{"compound": "HfZrO4", "space_group": "Pmmn", "system": "(100) surface, 7.1 Å film", "method": "GGA-PBE", "calculated minimum vertical band gap [eV]": 3.630}
{"compound": "Janus SnSSe", "system": "2D sheet, 1 layer", "method": "HSE06@PBE", "calculated minimum vertical band gap [eV]": 2.169}
{"compound": "CdSnS2", "space_group": "R3m, #160", "system": "2D sheet, 3 layers", "method": "revTPSS", "calculated minimum vertical band gap [eV]": 0.501}
{"compound": "rucklidgeite (PbBi2Te4)", "system": "2D sheet, 2 layers", "method": "LDA (VWN)", "calculated minimum vertical band gap [eV]": 0.618}
{"compound": "diamond cubic Si", "space_group": "Fd-3m", "system": "(110) surface, 7.7 Å film, hydrogen-capped", "method": "GGA-PBEsol", "calculated minimum vertical band gap [eV]": 1.094, "expt.": "Si (Fd-3m): smallest direct gap = 3.35 eV (298 K, unstrained, E0' transition at zone centre)"}
{"compound": "BaMgSi", "space_group": "P4/nmm, #129", "system": "(1 0 0)-oriented surface, 4.6 Å film", "method": "WC", "calculated minimum vertical band gap [eV]": 0.553}
{"compound": "Tl3AsSe3", "space_group": "R3m, #160", "system": "(11-20)-oriented surface, 9.7 Å film", "method": "HSE06@PBE", "calculated minimum vertical band gap [eV]": 1.598, "expt.": "bulk Tl3AsSe3 (R3m): band gap = 1.3 eV"}
{"compound": "antifluorite Na2Se", "space_group": "Fm-3m, #225", "method": "HSE06@PBE", "calculated minimum vertical band gap [eV]": 2.947}
{"compound": "cubic ZnS", "system": "(1 1 0)-oriented surface, 9.5 Å film", "method": "RPBE", "calculated minimum vertical band gap [eV]": 2.608, "expt.": "bulk ZnS (cubic, F-43m): band gap = 3.68 eV (298 K)"}
{"compound": "GeBi2Te4", "space_group": "R3m, #160", "method": "HSE06", "remark": "doubtful: the step to a band edge, which was taken from another method's bands, may not hold here", "calculated minimum vertical band gap [eV]": 0.451, "expt.": "GeBi2Te4 (R-3m): band gap = 0.18 eV"}
{"compound": "Cu3In2AlO6", "space_group": "C2/m", "system": "(100) surface, 14.3 Å film", "method": "GGA-PBE", "calculated minimum vertical band gap [eV]": 0.167}
{"compound": "anatase-type ZrO2", "space_group": "I41/amd", "method": "HSE06@PBE", "calculated minimum vertical band gap [eV]": 6.062, "expt.": "ZrO2 (monoclinic, P21/c): smallest direct gap = 5.3 eV (electron energy loss spectroscopy)"}
{"compound": "As2O3", "space_group": "Fdd2, #43", "system": "2D sheet, 2 layers", "method": "HSE06@PBE", "calculated minimum vertical band gap [eV]": 5.055, "expt.": "bulk As2O3 (monoclinic, P21/c): band gap = 4.0 eV"}
{"compound": "Hf2SSe3", "space_group": "C2/m, #12", "method": "optB88-vdW", "calculated minimum vertical band gap [eV]": 0.541, "expt.": "Hf2SSe3 (alloy, P-3m1): band gap = 1.35 eV (300 K, optical absorption edge)"}
{"compound": "Sn2PtSSe5", "space_group": "Cm", "system": "sheet, 1 layer", "method": "r²SCAN", "calculated minimum vertical band gap [eV]": 1.872}
{"compound": "SnGeO4", "space_group": "Cmmm", "system": "(100) surface, 6.5 Å film", "method": "PBE0@PBE", "calculated minimum vertical band gap [eV]": 3.246}
{"compound": "Y2ScInN4", "space_group": "I4/mmm", "system": "(100) surface, 11.9 Å film", "method": "BLYP", "calculated minimum vertical band gap [eV]": 0.327}
{"compound": "In2AlN3", "space_group": "Cmc21, #36", "system": "(1 0 0)-oriented surface, 5.1 Å film", "method": "GGA-PBE", "calculated minimum vertical band gap [eV]": 0.312}
{"compound": "Bi2Te3", "space_group": "R-3m, #166", "system": "2D sheet, 2 layers", "method": "PBE+D3(BJ)", "calculated minimum vertical band gap [eV]": 0.599, "expt.": "bulk Bi2Te3 (R-3m): smallest direct gap = 0.18 eV"}
{"compound": "LiZnSb", "space_group": "P63mc, #186", "system": "(11-20)-oriented surface, 4.3 Å film", "method": "LDA", "calculated minimum vertical band gap [eV]": 0.938}
{"compound": "zinc-blende CuCl", "space_group": "F-43m, #216", "system": "(1 1 0)-oriented surface, 16.9 Å film", "method": "GLLB-SC", "calculated minimum vertical band gap [eV]": 3.066, "expt.": "bulk CuCl (F-43m): band gap = 3.4 eV (0 K)"}
{"compound": "MgO", "system": "thin film exposing the (10-10) face, about 14 Å thick", "method": "HSE06@PBE", "calculated minimum vertical band gap [eV]": 4.632}
{"compound": "2H-AgCoO2", "space_group": "P63/mmc", "system": "(11-20) surface, 4.3 Å film", "method": "HSEsol", "calculated minimum vertical band gap [eV]": 1.403}
{"compound": "CaAl2Si2", "system": "thin film exposing the (11-20) face, about 8 Å thick", "method": "GGA-PBEsol", "calculated minimum vertical band gap [eV]": 0.880}
{"compound": "Sn4SeS7", "space_group": "P3m1", "method": "HSE06@PBE", "calculated minimum vertical band gap [eV]": 2.074}
{"compound": "InGaAlP3", "space_group": "Cm, #8", "method": "GGA-PBEsol", "calculated minimum vertical band gap [eV]": 1.578}
{"compound": "Cs2CdF4", "space_group": "I4/mmm, #139", "system": "(0 0 1)-oriented surface, 22.3 Å film", "method": "vdW-DF-cx", "calculated minimum vertical band gap [eV]": 4.409}
{"compound": "HfZrS4", "space_group": "P21/c", "system": "(010) surface, 9.4 Å film", "method": "GGA-PBEsol", "calculated minimum vertical band gap [eV]": 0.745}
{"compound": "β-GaS", "system": "2D sheet, 1 layer", "method": "rev-vdW-DF2", "calculated minimum vertical band gap [eV]": 2.598, "expt.": "bulk GaS (P63/mmc): smallest direct gap = 2.92 eV (modulated reflectance at room temperature)"}
{"compound": "CdHgSTe", "space_group": "R3m, #160", "system": "(11-20)-oriented surface, 4.4 Å film", "method": "HSE06", "calculated minimum vertical band gap [eV]": 2.390}
{"compound": "3R-MoS2", "space_group": "R3m, #160", "method": "HSE06@PBE", "calculated minimum vertical band gap [eV]": 2.277}
{"compound": "cubic AlAs", "system": "(1 1 0)-oriented surface, 8.1 Å film", "method": "r²SCAN", "calculated minimum vertical band gap [eV]": 2.033, "expt.": "bulk AlAs (F-43m): smallest direct gap = 3.13 eV"}